Mg3BN3 in P4/mmm, at 4 GPa / MS-PBEl / volume per atom: 11 A^3/atom [measured: Mg3BN3 (P63/mmc) at ambient pressure: volume = 12.46 Å³/atom (diffraction)]